Simulation summary

hybrid DFT (HSE06) gives Li<sub>2</sub>TaNbO<sub>6</sub> (space group R3) a theoretical band-gap energy of 5.0 eV. HSE06@PBE gives GeSi<sub>2</sub>O<sub>6</sub> (space group C222) a theoretical band-gap energy of 6.7 eV. PBE+D4 predicts that GaP (space group P6<sub>3</sub>mc) (constrained to the InP lattice) has a theoretical band-gap energy of 0.0 eV. Experimentally, GaP (F-43m) has a band gap of 2.3 eV (p-type). DFT (PBE) predicts that NbW<sub>2</sub>Mo<sub>3</sub>C<sub>6</sub> (space group P3m1) (under uniaxial strain of +1.5% in the [11-20] direction) has a theoretical band-gap energy of 0.0 eV. PBE0 predicts that SiGe (space group R3m) (+1% biaxial strain in (0001), no Poisson relaxation) (remark: doubtful: the k-points may have missed a band edge, or a crossing of bands) has a theoretical band-gap energy of 1.7 eV. Experimentally, Si0.5Ge0.5 (alloy, amorphous) has an optical gap of 1.45 eV (film, hydrogenated a-Si,Ge:H, about 50 at.% Ge, glow discharge, Tauc plot). HSE06@PBE predicts that CuPt-ordered GaAlAs<sub>2</sub> (pressurized to 0.5 GPa) has a theoretical band-gap energy of 1.4 eV. DFT (PBEsol) gives cubic PbTiO<sub>3</sub> (space group Pm-3m) (pressurized to 7.5 GPa) a theoretical band-gap energy of 1.5 eV. DFT (PBE) predicts that BaLa<sub>2</sub>TiO<sub>6</sub> (space group R32) (pressurized to 8 GPa) has a theoretical band-gap energy of 2.2 eV. DFT (PBE) gives KScPBr (space group R3m) a theoretical band-gap energy of 2.1 eV. revPBE+D3(BJ) predicts that Cu2PbO2 (space group C2/c) (-2.25% biaxial strain in the (001) plane, other dimensions held) has a theoretical band-gap energy of 0.5 eV. In experiments on unstrained Cu2PbO2 (C2/c), the band gap is 1.7 eV (powder, optical measurement). DFT (r2SCAN) predicts that a sheet of BiSbSe<sub>2</sub>Te (biaxially strained in plane by +1%) has a theoretical band-gap energy of 1.0 eV. hybrid DFT (HSE06) gives ScIn2GaN4 (space group Cm) (-1.5% biaxial strain in the (001) plane) a theoretical band-gap energy of 2.1 eV. WC predicts that HfZrSi2O8 (space group I-4m2) (at 20 GPa) has a theoretical band-gap energy of 5.0 eV. DFT (PBE) predicts that AlB2-type ScB<sub>2</sub> (pressurized to 12 GPa) has a theoretical band-gap energy of 0.0 eV. Measurements on ScB2 (P6/mmm) at ambient pressure find a band gap of 0 eV (a metal, no gap). DFT (r2SCAN) predicts that Pb<sub>4</sub>Sb<sub>2</sub>S<sub>5</sub>Te<sub>2</sub> (space group R-3m) (uniaxial ε_[1-100] = -2.4%, ε<sub>⊥</sub> = 0) has a theoretical band-gap energy of 0.4 eV. HSE06@PBE predicts that BaSe (space group Fm-3m) (constrained to the BaS lattice) has a theoretical band-gap energy of 2.5 eV. In experiments on unstrained BaSe (Fm-3m), the band gap is 3.58 eV. DFT (LDA) predicts that ε-GaTe (space group P-6m2) (remark: doubtful: the gap is so narrow that the bands may be crossed or inverted) has a theoretical band-gap energy of 0.1 eV. As measured, GaTe (layered, C2/m) has a band gap of 1.66 eV (300 K). HSE06@PBE gives GaAl2N3 (space group Cm) (-3.6% uniaxial strain along [100], other dimensions held) a theoretical band-gap energy of 4.7 eV. Experimentally, GaAl2N3 (alloy, P63mc) has a band gap of 4.87 eV (film, optical transmittance and reflectance). HSE06@PBE gives GaAl2Sb3 (space group Imm2) a theoretical band-gap energy of 1.3 eV. HSE06@PBE gives anti-Ruddlesden–Popper Ba4As2O (space group I4/mmm) (+2.4% biaxial strain in the (100) plane) a theoretical band-gap energy of 1.3 eV. GLLB-SC predicts that W<sub>3</sub>MoS<sub>6</sub>Te<sub>2</sub> (space group Pm) (+1.5% isotropic strain within the (001) plane) has a theoretical band-gap energy of 0.9 eV. DFT (PBE) gives Cd<sub>3</sub>Zn<sub>3</sub>C<sub>2</sub>Te<sub>2</sub> (space group Cmm2) (+3.6% isotropic strain within the (001) plane) a theoretical band-gap energy of 0.0 eV. DFT (PBEsol) predicts that L12 CuPt<sub>3</sub> has a theoretical band-gap energy of 0.0 eV. DFT (PBE) predicts that Cr<sub>2</sub>PGe (space group P-6m2) has a theoretical band-gap energy of 0.0 eV. DFT (r2SCAN) predicts that WMoS2Se2 (space group P-6m2) (+3% biaxial strain in the (0001) plane, other dimensions held) (remark: doubtful: the gap is so narrow that the bands may be crossed or inverted) has a theoretical band-gap energy of 0.1 eV. In the lab, WMoS2Se2 (alloy, P63/mmc) shows an optical gap of 1.74 eV (nanostructure, UV-Vis absorbance). PBE0@PBE predicts that SrMg<sub>2</sub>Bi<sub>2</sub> (space group P-3m1) (uniaxial ε_[11-20] = +2.4%, ε<sub>⊥</sub> = 0) has a theoretical band-gap energy of 1.6 eV. GW (G0W0@PBE) gives BaSrHfTiO6 (space group Pmm2) a theoretical band-gap energy of 4.3 eV. DFT (PBEsol) gives Pb<sub>2</sub>ZnSe<sub>3</sub> (space group I4/mmm) a theoretical band-gap energy of 0.0 eV. DFT (r2SCAN) gives YAl<sub>2</sub>GaN<sub>4</sub> (space group Cmmm) a theoretical band-gap energy of 2.5 eV. DFT (PBE) predicts that HfRuTi<sub>2</sub>O<sub>8</sub> (space group P2) (constrained to the HfZrTi<sub>2</sub>O<sub>8</sub> lattice) has a theoretical band-gap energy of 0.0 eV. WC predicts that zinc-blende HgO has a theoretical band-gap energy of 0.0 eV. In experiments on HgO (montroydite, Pnma), the band gap is 1.9 eV. r2SCAN0 predicts that MgZn<sub>2</sub>O<sub>3</sub> (space group P3m1) has a theoretical band-gap energy of 3.9 eV. When MgZn2O3 (alloy, P63mc) is measured, the band gap is 3.99 eV (film, optical transmission).